Computed values

Formula, Space group, Case, Functional, Remark, Result, measured
Zn2SSe, Cm, -, PBEsol, -, hole mass (harmonic mean over directions) 0.361 m_e, -
SnSi5C6, "Pm, no. 6", -1.5% biaxial strain in the (001) plane, GLLB-SC, -, calculated smallest direct gap 1.958 eV, -
AlN, "F-43m, no. 216", -1.6% biaxial strain in the (110) plane, PBE+D3, -, volume 10 Å³/atom, unstrained AlN (P63mc): volume 10.43 Å³/atom (diffraction)
AlB7N8, Imm2, -, PET-OMAD-S (machine-learned potential), doubtful: it includes the strain energy of another functional's geometry, formation energy -1.1 eV/atom, -
graphite (C), "P6_3/mmc, no. 194", +1% biaxial strain in the (0001) plane, r2SCAN+rVV10, -, "energy relative to the unstrained cell 6.873 meV/atom; mean in-plane stress, positive in tension 12.34 GPa", -
Hf2TiS3Se3, -, two-dimensional crystal, LAK, -, electron affinity 5.2 eV, -
CaInGe, "P-62m, no. 189", -, PET-OMAD-S (machine-learned potential), -, bulk modulus 49 GPa, -
WTaSe2Te2, "P-6m2, no. 187", "+1.6% uniaxial strain along [1-100], other dimensions held", rev-vdW-DF2, -, mean distance to the nearest neighbour 2.678 Å; shortest distance from Se to its first shell of neighbours 2.617 Å; longest distance from Se to its first shell of neighbours 2.629 Å, -
AsAlO3, "R3m, no. 160", at 6 GPa, SevenNet-l3i5+D3(BJ) (machine-learned potential), -, volume 11 Å³/atom, -
AgCuS, "Cmcm, no. 63", -, MACE-MPA-0+D3(BJ) (machine-learned potential), -, formation energy -0.1 eV/atom, -
HfZrAs3Se, "P4mm, no. 99", -, PET-OMat-S (machine-learned potential), -, lowest optical phonon at the zone centre (negative if imaginary) 88.96 cm⁻¹, -
SnSrTi2O6, "P4/mmm, no. 123", -, PBE, -, density 5.395 g/cm³; mean distance to the nearest neighbour 2.132 Å; lattice constant a 3.941 Å; lattice constant c 7.889 Å; mean distance from the Sn site to its 12 nearest neighbours 2.800 Å, -